Simulation summary

r²SCAN+D3(BJ) predicts that gamma-indium monoselenide in R3m, rhombohedral (-1.6% axial strain in the [112̄0] direction) has an energy relative to the unstrained cell of 1.496 meV/atom and a uniaxial stress, positive in tension of -1.004 GPa.
r²SCAN+rVV10 gives TaMnIrTl in F-43m (remark: doubtful: the gap is so narrow that the bands may be crossed or inverted) a calculated band gap of 0.1 eV.
LDA gives the Na-Pt compound Na₂Pt in Fm3̄m, cubic a calculated smallest direct gap of 0.639 eV.
r²SCAN gives W2AgRh in Pmm2 a density of 15.69 g/cm³, a mean distance to the nearest neighbour of 2.735 Å, a lattice constant a of 2.745 Å, a lattice constant b of 4.489 Å, a lattice constant c of 4.968 Å and a mean distance from the Ag site to its 12 nearest neighbours of 2.792 Å.
PBEsol+SOC gives nickel pyroarsenate in C2/m, monoclinic (pressurized to 15 GPa) a largest spin moment on one atom of 1.584 μB and a largest orbital moment on one atom, in size of 0.154 μB.
GGA-PBEsol predicts that IrSbTe in P2₁3, cubic has a volume of 22 Å³ per atom.
r²SCAN+SOC predicts that the V-Mo compound V₅Mo₃ in P4/mmm, tetragonal has a volume of 14 Å³ per atom.
LDA predicts that PbO2 in I41/amd (-1.5% biaxial strain in the (100) plane) has a calculated band gap of 0.0 eV. When unstrained PbO2 (β, P42/mnm) is measured, the optical gap is 1.7 eV.
HSE gives tetragonal SrHfO3 in I4/mcm (+3% biaxial strain in the (001) plane) a calculated smallest direct gap of 5.618 eV. In the lab, SrHfO3 (Pnma) shows a band gap of 6.1 eV (film, spectroscopic ellipsometry).
PET-OMAD-S (machine-learned potential) gives Ba₂Ca₂Au₄AsP₃ in Cm, monoclinic a bulk modulus of 67 GPa.
GGA-PBEsol predicts that ScIn2N3 in Imm2 (remark: without LO-TO splitting) has a top optical phonon of 581 cm⁻¹.
HSE predicts that the chromium gallium sulfide CrGa₂S₄ in P3̄m1, trigonal ((0001) in-plane biaxial strain of -0.75%) has a largest spin moment on one atom of 3.675 μB.